Cr2Se3 (R-3), +1.5% [0001] uniaxial strain | LDA | D(E) averaged from about 0.2 eV below to about 0.2 eV above EF 0.178 states/eV per atom | maximum spin magnetic moment on a single atom 2.957 μB [observed: unstrained Cr2Se3 (R-3): ordered moment = 2.6 μB (for Cr, 6.5 K, quoted from the magnetic structure study of Adachi et al.)]
Sr2CaTi2O7 (I4mm), shear strain of +1.5% between the [001] and [110] directions | GGA-PBE (remark: doubtful: the cells may differ in a second way, such as a distortion that only some of them made, so their differences needn't come from the stated change) | directionally averaged hole effective mass (harmonic mean) 1.367 m_e | E_strained − E_unstrained -0.188 meV/atom | σ_shear 0.758 GPa
WMoSe2Te2 (P3m1), at 3 GPa | LDA | atomic volume 20.4 A^3/atom
Sn3Pb3Si2 (P3m1), +1% [1-100] uniaxial strain | HSE (remark: doubtful: it includes the strain energy of another functional's geometry) | E_strained − E_unstrained -0.031 meV/atom